Simulation summary

Crystal  Space group  Case  observed  Functional  Remark  Result
K2Cd2O3  P21/c  -  volume = 18.24 Å³/atom (diffraction)  DFT-r2SCAN  -  cell volume per atom 18.2 Å³/atom
AlLaSi2(0001) surface  P-3m1  -  -  DFT-r2SCAN  -  work function 4.30 eV
Ag4BaS3  P-1  -  -  r²SCAN+rVV10  -  cell volume per atom 22.7 Å³/atom
Ni2LaSb2  P4/nmm  -  -  DFT-r2SCAN  -  crystal density 8.20 g/cm^3; energy relative to competing phases -26 meV atom⁻¹; cohesive energy of the solid 4.41 eV per atom; DOS at E_F 0.43 per eV per atom
V4Lu3PbO16  I-42d  -  -  DFT-r2SCAN  -  maximum local magnetic moment 0.18 Bohr magnetons; magnetic polarization J 0.04 T
gold monoselenide (AuSe)  C2/m  -  AuSe (β, C2/m): formation enthalpy = -3.9 kJ/mol (298 K)  r²SCAN+D4  -  ΔE_f -0.08 eV per atom
BeNiMg2Si2(011) surface  Pmn21  -  -  PET-MAD, on structures that it relaxed and DFT didn't  on the first side of (011), nearest to Ni  H2 dissociation barrier starting from the gas-phase molecule, with energies and relaxed structures from a machine-learned interatomic potential 0.40 eV; H2 dissociation barrier from the adsorbed state, with energies and relaxed structures from a machine-learned interatomic potential 0.48 eV; E_TS for H2 dissociation (relaxed and evaluated with an ML potential) 0.40 eV; MLIP energy of adjacent coadsorbed H2 fragments (MLIP-relaxed structures) -0.10 eV
beryllium-doped BP containing 40 mol% BAs, with a dopant concentration of 10^16.8 cm⁻³, after growth in 10^−3 bar of hydrogen at 900 °C and anion share 0 followed by annealing at 575 °C  -  -  -  VASP (PBEsol with hybrid band edges)  -  log₁₀ of the free-hole density n_h in cm⁻³ 16.76; dopant supersaturation -0.788 eV
+0.8%-strained H3CO–Si(NH)(O)–S–Si–H dimer structure  -  -  -  DFT-PBE  -  ΔE(strain + steric) 1.01 eV per dimer; electron removal energy 3.96 eV
SrRhGe3  I4mm  (110) surface  -  DFT-r2SCAN  -  E_surf 1.06 J/m^2
NV defect (q = −1) in zinc-blende SiC with carbon in the side position at a strain of (+2%, +1%, 0%)  -  -  -  VASP (PBE)  -  zero-field splitting D 1388 MHz; rhombic zero-field splitting parameter E 508 MHz; ¹³C isotropic hyperfine constant a at the C1 site 40.5 MHz
LiKSiF6  F-43m  -  -  DFT-r2SCAN  -  ΔE_f -3.37 eV per atom